Relaxed structures from a DFT study of interstitial Mo in LaAlO3 (R-3c)

They can include metastable forms and reference structures, such as a clean host or a free molecule. Learned potentials proposed many of the starting structures, and made any amorphous part.

A periodic cell (Al16La16MoO48, charge +4, atomic moments summing to 1.9 μB), relaxed in r2SCAN:
81
Lattice="-5.3688 3.0997 8.7405 -5.3688 -3.0997 -8.7405 0 -6.1993 8.7405" pbc="T T T"
La -5.33 -3.088 -5.4
O -5.279 -4.571 -3.305
O -4.08 -2.117 -3.267
O -6.739 -2.286 -3.137
Al -5.364 -3.1 -2.185
La -2.437 -1.346 -1.396
O -3.814 -3.754 -1.203
La -5.38 -6.221 -1.126
O -6.668 -4.025 -1.053
La -8.146 -1.549 -1.121
O -5.254 -1.768 -0.811
Al -5.335 -9.246 0.021
Al -5.366 -0.023 -0.015
Mo -4.048 -2.704 0.513
O -2.208 -2.88 0.78
O -5.169 -7.536 0.937
O -3.823 -0.736 0.935
O -4.025 -4.768 1.043
O -8.267 -3.053 1.002
O -9.368 -0.678 1.092
O -6.87 -5.554 1.155
O -6.676 -0.778 1.222
O -1.238 -0.49 1.286
La -6.172 -3.401 1.485
Al -8.171 -1.454 2.235
Al -2.508 -1.401 2.24
Al -5.461 -6.281 2.251
O -4.031 -2.523 2.643
O -6.689 -7.209 3.237
O -3.972 -6.85 3.172
La -2.656 -4.645 3.246
O -9.475 -2.355 3.219
O -1.389 -2.334 3.308
La -5.381 0.014 3.273
La -8.284 -4.759 3.402
O -5.61 -4.747 3.386
O -6.863 -2.354 3.401
O -2.843 -0.097 3.434
O -8.174 -0.007 3.351
Al -5.452 -3.156 4.445
Al -0.025 -3.072 4.38
Al -2.698 1.516 4.394
O -5.169 -1.499 5.205
O -7.984 -6.133 5.346
O -2.532 -6.123 5.333
O -3.969 -3.84 5.297
La -5.402 -6.199 5.439
O -9.379 -3.857 5.444
La -8.058 -1.555 5.431
O -6.708 0.744 5.432
O -1.311 -3.76 5.541
La -2.651 -1.547 5.505
O -4.054 0.925 5.541
O -6.683 -3.783 5.647
Al -2.681 -4.619 6.48
Al -5.335 -0.062 6.499
Al -8.065 -4.683 6.576
O -4.078 -5.527 7.446
O -6.602 -1.075 7.443
O -9.42 -5.573 7.518
O -3.996 -0.83 7.541
O -6.737 -5.589 7.64
O -1.335 -5.409 7.644
La -5.329 -3.186 7.64
O -2.803 -3.196 7.666
O -8.207 -3.238 7.772
O -5.433 1.458 7.753
Al -7.877 -1.677 8.604
Al -2.801 -1.657 8.651
O -5.28 -4.672 9.738
La -8.022 -4.716 9.826
La -2.691 -4.642 9.81
O -6.759 -2.373 9.839
O -4.106 -2.282 9.827
La -5.28 -0.02 9.832
Al -5.397 -3.142 10.888
O -6.682 -4.011 11.922
O -4.015 -3.885 11.983
O -5.443 -1.604 12.069
Al -8.053 -4.611 13.04
La -5.339 -3.088 14.165

A periodic cell (Al16La16MoO48, charge +2, atomic moments summing to 1.8 μB), relaxed in r2SCAN with forces of up to 0.28 eV/Å left:
81
Lattice="-5.3688 3.0997 8.7405 -5.3688 -3.0997 -8.7405 0 -6.1993 8.7405" pbc="T T T"
La -5.367 -3.101 -5.465
O -5.304 -4.603 -3.351
O -4.095 -2.187 -3.29
O -6.8 -2.363 -3.206
Al -5.431 -3.135 -2.282
La -2.199 -1.258 -1.487
O -3.943 -3.889 -1.205
La -5.367 -6.19 -1.084
O -6.64 -4.012 -1.072
La -8.076 -1.557 -1.09
O -5.497 -1.567 -1.076
Mo -4.025 -2.325 -0.005
O -5.303 -7.696 1.023
O -8.131 -3.055 1.037
O -4.12 -5.302 1.095
O -2.557 -3.085 1.072
O -6.795 -0.657 1.09
O -1.413 -0.642 1.068
O -6.865 -5.531 1.197
O -9.483 -0.78 1.186
O -4.111 -0.764 1.201
La -5.858 -3.396 1.486
Al -5.367 -6.271 2.208
Al -8.115 -1.506 2.205
Al -2.624 -1.518 2.279
O -3.948 -6.94 3.197
O -1.255 -2.291 3.203
O -6.624 -7.144 3.292
La -2.695 -4.651 3.269
O -3.96 -2.467 3.286
O -9.344 -2.444 3.295
O -6.717 -2.245 3.33
O -8.153 -0.031 3.324
La -5.384 -0.005 3.293
O -2.751 -0.05 3.347
La -8.158 -4.691 3.353
O -5.469 -4.743 3.413
Al -5.364 -3.099 4.445
Al -0.014 -3.083 4.372
Al -2.671 1.53 4.365
O -2.586 -6.108 5.325
O -8 -6.148 5.389
O -1.431 -3.708 5.445
La -8.039 -1.548 5.445
O -5.271 -1.522 5.413
O -6.706 0.693 5.408
O -4.078 0.892 5.443
La -5.361 -6.202 5.469
O -9.475 -3.916 5.532
O -4.106 -3.913 5.541
O -6.79 -3.739 5.491
La -2.692 -1.552 5.461
Al -2.687 -4.581 6.53
Al -5.307 -0.047 6.532
Al -8.04 -4.643 6.574
O -1.189 -5.321 7.54
O -3.934 -5.55 7.643
O -6.629 -5.385 7.566
La -5.368 -3.096 7.64
O -6.627 -0.895 7.648
O -3.941 -0.772 7.553
O -9.283 -5.545 7.67
O -8.118 -3.156 7.718
O -2.751 -3.155 7.715
O -5.291 1.502 7.701
Al -5.424 -6.096 8.734
Al -7.999 -1.656 8.744
Al -2.746 -1.589 8.71
Al -10.676 -6.163 8.769
La -8.053 -4.657 9.838
La -2.688 -4.663 9.823
O -5.304 -4.595 9.76
O -4.14 -2.207 9.808
La -5.343 0.006 9.83
O -6.793 -2.366 9.911
Al -5.382 -3.109 10.904
O -3.949 -3.835 11.947
O -6.634 -4.012 11.987
O -5.424 -1.605 12.089
Al -8.06 -4.653 13.034
La -5.264 -3.06 14.125

A periodic cell (Al16La16MoO48, charge +2, atomic moments summing to 3.8 μB), relaxed in r2SCAN with forces of up to 0.35 eV/Å left:
81
Lattice="-5.3688 3.0997 8.7405 -5.3688 -3.0997 -8.7405 0 -6.1993 8.7405" pbc="T T T"
La -5.362 -3.104 -5.448
Al -5.38 -6.174 -4.358
Al -8.028 -1.573 -4.365
O -5.351 -4.615 -3.316
O -4.1 -2.207 -3.319
O -6.816 -2.387 -3.181
Al -5.409 -3.124 -2.249
La -2.216 -1.262 -1.451
O -3.905 -3.922 -1.251
La -5.347 -6.18 -1.09
La -8.05 -1.553 -1.085
O -5.481 -1.523 -1.117
O -6.6 -3.975 -0.989
Mo -4.02 -2.323 0.01
O -5.357 -7.703 1.045
O -1.44 -0.671 1.007
O -4.155 -5.307 1.055
O -8.129 -3.085 1.096
O -2.56 -3.125 1.135
O -6.817 -0.694 1.055
O -9.509 -0.807 1.21
O -6.877 -5.495 1.254
O -4.135 -0.724 1.271
La -5.821 -3.383 1.467
Al -5.364 -6.265 2.219
Al -8.112 -1.508 2.216
Al -2.63 -1.524 2.266
O -3.913 -6.922 3.178
O -1.222 -2.26 3.197
La -2.679 -4.644 3.278
O -3.939 -2.439 3.338
O -6.684 -2.254 3.303
O -8.093 -0.014 3.313
La -5.367 0.008 3.305
O -2.688 -0.033 3.333
O -6.587 -7.111 3.358
La -8.154 -4.691 3.381
O -5.434 -4.712 3.388
O -9.312 -2.416 3.357
Al -5.358 -3.101 4.454
O -8.027 -6.17 5.431
O -2.604 -6.135 5.369
O -6.813 -3.766 5.448
O -1.452 -3.737 5.399
O -5.315 -1.533 5.445
O -4.095 0.865 5.4
La -5.357 -6.202 5.48
La -8.041 -1.556 5.453
La -2.675 -1.546 5.466
O -6.723 0.706 5.454
O -9.491 -3.924 5.563
O -4.127 -3.925 5.58
Al -2.676 -4.582 6.538
Al -5.297 -0.04 6.543
Al -8.031 -4.64 6.59
O -1.161 -5.35 7.502
O -3.899 -0.742 7.547
O -6.591 -5.355 7.561
O -9.247 -5.519 7.733
O -3.885 -5.539 7.703
O -8.062 -3.138 7.709
La -5.369 -3.095 7.658
O -2.684 -3.143 7.713
O -6.593 -0.853 7.702
O -5.28 1.538 7.661
Al -5.409 -6.118 8.747
Al -2.739 -1.586 8.725
Al -10.67 -6.161 8.773
Al -7.999 -1.629 8.751
La -8.044 -4.652 9.84
La -2.691 -4.667 9.846
O -5.346 -4.609 9.788
O -4.161 -2.23 9.765
La -5.36 0.005 9.841
O -6.817 -2.393 9.937
Al -5.377 -3.108 10.908
O -3.917 -3.825 11.933
O -6.597 -3.982 12.048
O -5.38 -1.578 12.066
Al -8.051 -4.646 13.044
La -5.252 -3.058 14.115

A periodic cell (Al16La16MoO48, atomic moments summing to 2 μB), relaxed in r2SCAN with forces of up to 0.26 eV/Å left:
81
Lattice="-5.3688 3.0997 8.7405 -5.3688 -3.0997 -8.7405 0 -6.1993 8.7405" pbc="T T T"
La -5.378 -3.106 -5.453
O -5.333 -4.596 -3.367
O -4.088 -2.207 -3.3
O -6.799 -2.382 -3.23
Al -5.405 -3.12 -2.241
La -2.349 -1.339 -1.367
O -3.967 -4.034 -1.272
O -5.58 -1.487 -1.18
La -5.361 -6.184 -1.09
O -6.656 -4.003 -1.08
La -8.053 -1.56 -1.095
Mo -4.031 -2.329 0.002
O -5.319 -7.699 1.018
O -8.098 -3.057 1.04
O -4.109 -5.341 1.1
O -6.792 -0.662 1.09
O -1.396 -0.651 1.079
O -6.847 -5.494 1.201
O -2.474 -3.166 1.178
O -9.475 -0.781 1.182
O -4.088 -0.62 1.269
La -5.698 -3.313 1.365
Al -5.372 -6.253 2.204
Al -8.096 -1.525 2.2
Al -2.65 -1.533 2.238
O -3.951 -6.95 3.201
O -1.255 -2.271 3.227
O -6.628 -7.129 3.29
La -8.121 -4.675 3.326
La -2.692 -4.641 3.254
O -9.342 -2.448 3.291
O -3.966 -2.446 3.299
O -6.707 -2.276 3.299
O -8.132 -0.04 3.328
La -5.375 -0.013 3.28
O -5.458 -4.727 3.39
O -2.722 -0.057 3.364
Al -5.371 -3.1 4.424
Al -0.015 -3.082 4.373
Al -2.67 1.529 4.365
O -2.597 -6.123 5.345
O -7.999 -6.147 5.387
O -1.428 -3.723 5.445
O -5.291 -1.513 5.409
O -6.714 0.722 5.437
O -4.082 0.896 5.445
La -5.367 -6.213 5.479
O -9.477 -3.907 5.539
O -4.103 -3.903 5.536
O -6.79 -3.745 5.481
La -8.047 -1.539 5.457
La -2.679 -1.542 5.453
Al -2.682 -4.599 6.534
Al -5.327 -0.027 6.538
Al -8.041 -4.642 6.574
O -1.206 -5.356 7.536
O -3.947 -5.513 7.635
O -6.636 -5.358 7.581
O -6.632 -0.891 7.646
O -3.948 -0.771 7.556
O -9.291 -5.547 7.664
O -8.093 -3.174 7.734
O -2.734 -3.153 7.72
La -5.378 -3.105 7.652
O -5.321 1.504 7.699
Al -5.4 -6.135 8.733
Al -8.023 -1.617 8.746
Al -2.732 -1.576 8.723
Al -10.692 -6.176 8.754
O -5.33 -4.578 9.744
La -2.696 -4.668 9.826
La -8.042 -4.645 9.828
O -4.13 -2.203 9.817
La -5.368 0.006 9.827
O -6.787 -2.394 9.897
Al -5.382 -3.11 10.904
O -3.948 -3.844 11.94
O -6.633 -4.005 11.998
O -5.426 -1.606 12.092
Al -8.052 -4.653 13.055
La -5.302 -3.079 14.158

A periodic cell (Al16La16MoO48, charge -2), relaxed in r2SCAN with forces of up to 0.12 eV/Å left:
81
Lattice="-5.3688 3.0997 8.7405 -5.3688 -3.0997 -8.7405 0 -6.1993 8.7405" pbc="T T T"
La -5.392 -3.115 -5.446
Al -8.04 -1.567 -4.375
O -5.339 -4.602 -3.362
O -6.787 -2.399 -3.252
O -4.09 -2.225 -3.321
Al -5.37 -3.102 -2.187
La -2.359 -1.361 -1.367
O -3.97 -4.103 -1.305
O -5.628 -1.441 -1.231
La -5.356 -6.169 -1.078
O -6.678 -3.997 -1.101
La -8.046 -1.565 -1.085
Mo -4.025 -2.325 -0.001
O -5.31 -7.715 1.038
O -8.127 -3.055 1.038
O -4.084 -5.386 1.1
O -6.795 -0.664 1.096
O -1.376 -0.659 1.098
O -6.833 -5.529 1.164
O -2.425 -3.214 1.23
O -9.469 -0.784 1.17
O -4.084 -0.547 1.302
La -5.696 -3.292 1.362
Al -5.365 -6.255 2.199
Al -2.684 -1.551 2.185
Al -8.1 -1.516 2.197
O -3.961 -6.948 3.213
La -2.698 -4.638 3.245
O -6.636 -7.11 3.288
La -8.077 -4.654 3.291
O -9.349 -2.436 3.29
O -3.965 -2.424 3.318
O -1.269 -2.252 3.252
O -6.715 -2.237 3.337
O -8.149 -0.025 3.306
La -5.371 -0.018 3.274
O -5.434 -4.735 3.4
O -2.713 -0.049 3.358
Al -5.362 -3.094 4.427
Al -0.015 -3.086 4.372
O -2.618 -6.116 5.337
O -7.986 -6.16 5.405
O -5.277 -1.529 5.433
La -2.663 -1.537 5.443
O -6.71 0.684 5.402
O -4.075 0.884 5.447
La -5.355 -6.215 5.492
O -9.468 -3.92 5.52
O -4.092 -3.903 5.522
O -6.777 -3.763 5.478
O -1.417 -3.74 5.453
La -8.053 -1.535 5.464
Al -2.69 -4.597 6.539
Al -5.324 -0.036 6.54
Al -8.043 -4.646 6.571
O -3.972 -5.468 7.634
O -6.651 -5.338 7.612
O -1.223 -5.324 7.576
O -6.627 -0.888 7.644
O -3.953 -0.767 7.567
O -9.308 -5.534 7.659
O -8.082 -3.172 7.719
La -5.385 -3.118 7.663
O -2.746 -3.137 7.702
O -5.295 1.503 7.699
Al -5.374 -6.182 8.736
Al -8.048 -1.57 8.742
Al -2.729 -1.574 8.717
Al -10.695 -6.178 8.762
La -2.699 -4.684 9.815
La -8.036 -4.637 9.817
O -5.339 -4.579 9.755
O -4.117 -2.215 9.819
La -5.377 0.012 9.825
O -6.774 -2.417 9.865
Al -5.381 -3.107 10.907
O -6.644 -3.992 12
O -3.953 -3.831 11.957
O -5.44 -1.594 12.073
Al -8.061 -4.657 13.051
La -5.347 -3.096 14.185

A periodic cell (Al16La16MoO48, charge +6), relaxed in r2SCAN with forces of up to 0.19 eV/Å left:
81
Lattice="-5.3688 3.0997 8.7405 -5.3688 -3.0997 -8.7405 0 -6.1993 8.7405" pbc="T T T"
La -5.393 -3.054 -5.446
Al -5.343 -6.182 -4.301
O -4.199 -2.177 -3.36
O -6.906 -2.422 -3.257
O -5.286 -4.623 -3.211
Al -5.51 -3.046 -2.289
La -3.309 -0.98 -1.421
La -5.447 -6.266 -1.106
O -3.312 -3.604 -1.103
La -8.031 -1.526 -1.089
O -5.511 -1.508 -1.144
O -6.434 -3.937 -0.966
Al -8.013 -4.652 -0.043
Al -0.038 -0.005 -0.008
Al -2.781 -4.939 0.172
O -1.5 -1.11 0.674
O -4.29 -5.378 0.934
O -4.13 -0.851 1.041
O -5.583 -7.836 1.091
O -2.515 -3.22 1.086
O -8.043 -3.087 1.079
La -5.456 -3.107 1.127
O -6.861 -0.727 1.059
O -6.879 -5.465 1.208
O -9.543 -0.79 1.264
Al -5.437 -6.209 2.148
Al -8.029 -1.526 2.246
Al -2.703 -1.546 2.154
O -3.97 -6.952 3.075
O -2.619 0.036 3.098
O -6.615 -2.286 3.199
O -1.21 -2.211 3.205
La -5.359 -0.01 3.191
La -8.02 -4.69 3.31
O -5.355 -4.651 3.274
La -2.714 -4.647 3.323
O -3.927 -2.361 3.267
O -6.642 -6.983 3.372
O -9.26 -2.403 3.408
O -8.005 -0.019 3.416
Al -2.819 -7.69 4.264
Al -5.365 -3.07 4.339
O -4.189 0.874 5.237
La -5.58 -6.075 5.321
O -2.81 -6.112 5.356
O -6.788 -3.854 5.399
O -1.409 -3.791 5.367
La -8.064 -1.621 5.423
La -2.633 -1.59 5.358
O -8.098 -6.202 5.457
O -4.083 -3.824 5.485
O -5.427 -1.53 5.455
O -9.495 -3.924 5.573
O -6.876 0.577 6.179
Al -5.066 -0.073 6.409
Al -2.664 -4.504 6.481
Al -8.106 -4.657 6.573
O -3.721 -0.708 7.417
O -1.344 -5.484 7.496
O -6.725 -5.39 7.61
La -5.346 -3.236 7.587
O -2.595 -3.081 7.626
O -9.389 -5.528 7.724
O -4.111 -5.228 7.698
O -8.056 -3.092 7.652
O -5.277 1.321 7.773
O -6.146 -1.084 8.161
Mo -6.982 0.436 8.169
Al -5.537 -6.155 8.814
O -4.164 -2.306 9.699
La -8.122 -4.749 9.834
La -2.756 -4.535 9.847
O -5.464 -4.682 9.892
O -6.965 -2.532 10.084
La -5.023 -0.089 10.221
Al -5.421 -3.151 10.958
O -3.931 -3.802 11.89
O -5.359 -1.577 12.066
O -6.59 -4.018 12.28
Al -2.723 -4.645 13.048
La -5.353 -3.045 14.162

A periodic cell (Al16La16MoO48, charge -1, atomic moments summing to 0.9 μB), relaxed in r2SCAN with forces of up to 0.22 eV/Å left:
81
Lattice="-5.3688 3.0997 8.7405 -5.3688 -3.0997 -8.7405 0 -6.1993 8.7405" pbc="T T T"
La -5.384 -3.108 -5.452
O -5.339 -4.598 -3.366
O -4.096 -2.219 -3.319
O -6.798 -2.379 -3.234
Al -5.4 -3.117 -2.233
La -2.336 -1.346 -1.379
O -3.969 -4.047 -1.279
O -5.586 -1.478 -1.193
La -5.365 -6.177 -1.08
O -6.671 -4.001 -1.097
La -8.048 -1.564 -1.089
Mo -4.028 -2.327 -0.001
O -5.311 -7.708 1.03
O -8.131 -3.049 1.029
O -4.091 -5.368 1.097
O -6.798 -0.659 1.09
O -1.383 -0.652 1.095
O -6.842 -5.525 1.175
O -2.467 -3.174 1.19
O -9.474 -0.774 1.184
O -4.086 -0.607 1.276
La -5.717 -3.305 1.376
Al -5.366 -6.255 2.201
Al -8.1 -1.517 2.2
Al -2.654 -1.536 2.23
O -3.953 -6.957 3.197
O -1.256 -2.274 3.231
O -6.627 -7.122 3.291
La -8.091 -4.663 3.303
La -2.698 -4.638 3.252
O -9.343 -2.441 3.294
O -3.958 -2.434 3.316
O -6.711 -2.239 3.33
O -8.144 -0.029 3.312
La -5.376 -0.018 3.279
O -5.43 -4.737 3.405
O -2.716 -0.054 3.363
Al -5.365 -3.096 4.429
Al -0.013 -3.088 4.374
Al -2.673 1.535 4.363
O -2.625 -6.114 5.332
O -8.004 -6.148 5.388
O -1.428 -3.73 5.445
O -5.28 -1.524 5.426
O -6.711 0.687 5.407
O -4.08 0.889 5.443
La -5.36 -6.213 5.484
O -9.477 -3.905 5.541
O -4.102 -3.895 5.541
O -6.786 -3.752 5.478
La -8.047 -1.535 5.457
La -2.673 -1.544 5.451
Al -2.688 -4.597 6.537
Al -5.322 -0.036 6.538
Al -8.045 -4.644 6.569
O -3.963 -5.485 7.639
O -6.643 -5.359 7.584
O -1.212 -5.326 7.562
O -6.626 -0.894 7.647
O -3.949 -0.778 7.554
O -9.294 -5.541 7.668
O -8.083 -3.171 7.727
La -5.38 -3.11 7.656
O -2.742 -3.144 7.708
O -5.291 1.496 7.709
Al -5.396 -6.145 8.733
Al -8.027 -1.607 8.745
Al -2.732 -1.576 8.718
Al -10.691 -6.176 8.76
La -2.691 -4.676 9.816
La -8.039 -4.642 9.824
O -5.339 -4.581 9.75
O -4.128 -2.21 9.812
La -5.372 0.01 9.825
O -6.78 -2.393 9.894
Al -5.378 -3.109 10.908
O -3.947 -3.847 11.938
O -6.637 -3.999 12.001
O -5.421 -1.605 12.09
Al -8.058 -4.656 13.05
La -5.333 -3.088 14.178

A periodic cell (Al16La16MoO48, charge +1, atomic moments summing to 1.1 μB), relaxed in r2SCAN with forces of up to 0.50 eV/Å left:
81
Lattice="-5.3688 3.0997 8.7405 -5.3688 -3.0997 -8.7405 0 -6.1993 8.7405" pbc="T T T"
La -5.357 -3.099 -5.47
O -5.325 -4.598 -3.364
O -4.094 -2.205 -3.299
O -6.803 -2.371 -3.221
Al -5.427 -3.13 -2.274
La -2.345 -1.327 -1.375
O -3.958 -3.965 -1.238
La -5.364 -6.191 -1.092
O -6.649 -4.006 -1.081
La -8.06 -1.557 -1.094
O -5.538 -1.522 -1.136
Mo -4.028 -2.327 -0.001
O -5.324 -7.693 1.014
O -8.093 -3.057 1.039
O -4.111 -5.327 1.094
O -2.517 -3.131 1.133
O -6.791 -0.656 1.09
O -1.406 -0.646 1.078
O -6.85 -5.492 1.205
O -9.476 -0.783 1.181
O -4.097 -0.687 1.236
La -5.708 -3.326 1.373
Al -5.371 -6.254 2.204
Al -8.098 -1.523 2.201
Al -2.628 -1.523 2.27
O -3.95 -6.949 3.197
O -1.251 -2.281 3.217
O -6.624 -7.134 3.292
La -8.134 -4.681 3.337
La -2.691 -4.643 3.264
O -9.34 -2.449 3.291
O -3.96 -2.447 3.297
O -6.704 -2.275 3.295
O -8.125 -0.042 3.333
La -5.378 -0.006 3.292
O -5.458 -4.725 3.388
O -2.729 -0.055 3.36
Al -5.37 -3.101 4.426
Al -0.012 -3.086 4.373
Al -2.674 1.533 4.364
O -2.595 -6.126 5.35
O -8 -6.146 5.387
O -1.43 -3.718 5.445
La -8.046 -1.547 5.448
O -5.297 -1.511 5.405
O -6.718 0.723 5.443
O -4.083 0.895 5.446
La -5.362 -6.208 5.474
O -9.477 -3.905 5.541
O -4.105 -3.903 5.54
O -6.791 -3.743 5.482
La -2.696 -1.555 5.467
Al -2.683 -4.598 6.533
Al -5.325 -0.03 6.538
Al -8.044 -4.643 6.57
O -1.204 -5.359 7.532
O -3.944 -5.524 7.644
O -6.635 -5.369 7.571
La -5.36 -3.095 7.638
O -6.633 -0.896 7.647
O -3.947 -0.77 7.557
O -9.289 -5.55 7.665
O -8.099 -3.168 7.728
O -2.731 -3.158 7.724
O -5.33 1.504 7.698
Al -5.418 -6.104 8.73
Al -8.004 -1.649 8.748
Al -2.733 -1.579 8.722
Al -10.69 -6.173 8.756
La -8.066 -4.657 9.841
La -2.688 -4.66 9.829
O -5.325 -4.585 9.751
O -4.134 -2.203 9.813
La -5.365 0.005 9.83
O -6.788 -2.384 9.907
Al -5.379 -3.109 10.908
O -3.946 -3.847 11.936
O -6.633 -4.01 11.996
O -5.422 -1.605 12.091
Al -8.054 -4.651 13.053
La -5.288 -3.069 14.14

A periodic cell (Al16La16MoO48, charge +1, atomic moments summing to 2.8 μB), relaxed in r2SCAN with forces of up to 0.19 eV/Å left:
81
Lattice="-5.3688 3.0997 8.7405 -5.3688 -3.0997 -8.7405 0 -6.1993 8.7405" pbc="T T T"
La -5.378 -3.106 -5.455
O -5.325 -4.595 -3.357
O -4.088 -2.189 -3.296
O -6.799 -2.377 -3.212
Al -5.408 -3.123 -2.247
La -2.211 -1.269 -1.471
O -3.947 -3.963 -1.245
La -5.359 -6.178 -1.085
O -6.644 -4.008 -1.062
La -8.06 -1.563 -1.092
O -5.537 -1.527 -1.123
Mo -4.027 -2.327 -0.001
O -5.311 -7.696 1.02
O -8.141 -3.054 1.038
O -4.126 -5.315 1.096
O -2.516 -3.126 1.121
O -6.806 -0.664 1.089
O -1.409 -0.647 1.058
O -6.867 -5.523 1.204
O -9.49 -0.779 1.194
O -4.108 -0.692 1.241
La -5.841 -3.382 1.467
Al -5.369 -6.271 2.209
Al -8.118 -1.507 2.206
Al -2.646 -1.53 2.244
O -3.943 -6.94 3.191
O -1.255 -2.277 3.209
O -6.621 -7.14 3.297
La -8.148 -4.687 3.346
La -2.695 -4.643 3.257
O -3.966 -2.464 3.293
O -9.343 -2.442 3.304
O -6.716 -2.245 3.328
O -8.149 -0.033 3.326
La -5.373 -0.011 3.277
O -5.463 -4.741 3.411
O -2.729 -0.057 3.353
Al -5.366 -3.1 4.446
Al -0.018 -3.079 4.374
Al -2.667 1.525 4.364
O -2.592 -6.11 5.326
O -8.005 -6.149 5.388
O -1.435 -3.71 5.439
O -5.275 -1.52 5.412
O -6.706 0.693 5.409
O -4.08 0.891 5.435
La -5.366 -6.209 5.48
O -9.48 -3.914 5.539
O -4.111 -3.912 5.546
O -6.796 -3.739 5.486
La -8.048 -1.542 5.458
La -2.681 -1.544 5.452
Al -2.686 -4.58 6.529
Al -5.305 -0.046 6.531
Al -8.039 -4.642 6.577
O -1.187 -5.328 7.533
O -3.934 -0.773 7.545
O -3.928 -5.54 7.64
O -6.625 -5.37 7.57
La -5.377 -3.106 7.649
O -6.617 -0.889 7.649
O -9.276 -5.545 7.677
O -8.102 -3.166 7.73
O -2.742 -3.155 7.718
O -5.28 1.5 7.7
Al -5.408 -6.129 8.736
Al -8.016 -1.623 8.741
Al -2.747 -1.588 8.712
Al -10.676 -6.164 8.766
O -5.321 -4.587 9.748
La -2.697 -4.677 9.823
La -8.042 -4.649 9.83
O -4.146 -2.207 9.803
La -5.359 0.01 9.829
O -6.798 -2.381 9.908
Al -5.384 -3.11 10.9
O -3.944 -3.837 11.942
O -6.627 -4.011 11.993
O -5.42 -1.604 12.09
Al -8.057 -4.652 13.032
La -5.276 -3.064 14.136

A periodic cell (Al16La16MoO48, charge +3, atomic moments summing to 0.9 μB), relaxed in r2SCAN with forces of up to 0.20 eV/Å left:
81
Lattice="-5.3688 3.0997 8.7405 -5.3688 -3.0997 -8.7405 0 -6.1993 8.7405" pbc="T T T"
La -5.33 -3.108 -5.412
O -5.281 -4.579 -3.316
O -4.092 -2.124 -3.303
O -6.751 -2.311 -3.157
Al -5.364 -3.099 -2.203
La -2.434 -1.39 -1.35
O -3.826 -3.753 -1.243
La -5.373 -6.203 -1.11
O -6.66 -4.028 -1.063
La -8.118 -1.555 -1.108
O -5.292 -1.705 -0.897
Mo -4.103 -2.651 0.445
O -2.235 -2.935 0.848
O -5.164 -7.562 0.942
O -3.839 -0.696 0.926
O -4.061 -4.793 1.027
O -8.25 -3.033 0.978
O -9.362 -0.681 1.083
O -6.871 -5.597 1.153
O -6.67 -0.764 1.218
O -1.236 -0.524 1.274
La -6.132 -3.454 1.565
Al -8.156 -1.465 2.219
Al -2.529 -1.435 2.222
Al -5.451 -6.306 2.25
O -4.061 -2.502 2.664
O -6.677 -7.233 3.233
O -3.955 -6.85 3.159
La -2.675 -4.626 3.22
O -9.476 -2.363 3.205
O -1.396 -2.33 3.327
O -8.175 -0.01 3.337
La -5.377 -0.01 3.259
La -8.286 -4.756 3.398
O -5.606 -4.783 3.436
O -6.857 -2.331 3.437
O -2.846 -0.102 3.415
Al -0.026 -3.078 4.379
Al -2.695 1.512 4.387
Al -5.44 -3.145 4.467
O -5.156 -1.495 5.229
O -7.966 -6.132 5.344
O -2.539 -6.127 5.337
O -3.951 -3.83 5.292
O -9.369 -3.859 5.435
La -8.061 -1.546 5.438
O -6.709 0.733 5.432
La -5.396 -6.21 5.458
La -2.645 -1.554 5.502
O -4.051 0.929 5.535
O -1.298 -3.768 5.552
O -6.672 -3.769 5.666
Al -2.679 -4.622 6.485
Al -5.328 -0.059 6.497
Al -8.061 -4.674 6.578
O -4.088 -5.492 7.444
O -9.419 -5.567 7.511
O -6.599 -1.056 7.465
O -3.989 -0.821 7.543
O -6.748 -5.558 7.655
O -1.341 -5.408 7.658
La -5.327 -3.169 7.651
O -2.799 -3.182 7.666
O -5.416 1.459 7.747
O -8.212 -3.217 7.77
Al -7.898 -1.644 8.629
Al -5.367 -6.202 8.719
Al -2.788 -1.638 8.659
Al -10.698 -6.149 8.756
O -5.281 -4.655 9.739
La -8.016 -4.711 9.831
La -2.696 -4.658 9.802
O -6.766 -2.39 9.839
O -4.109 -2.264 9.83
La -5.291 -0.006 9.82
Al -5.397 -3.139 10.893
O -6.67 -4.018 11.933
O -4.005 -3.876 11.982
O -5.452 -1.606 12.072
Al -8.051 -4.616 13.042
La -5.348 -3.096 14.174
